First-principles data

1. AlN: revPBE+D3 volume 10.5 Å³ per atom [measured: volume = 10.43 Å³/atom (diffraction)]
2. SnGe4S2Se3 (R3m): PET-OMat-S (machine-learned potential) formation energy -0.26 eV per atom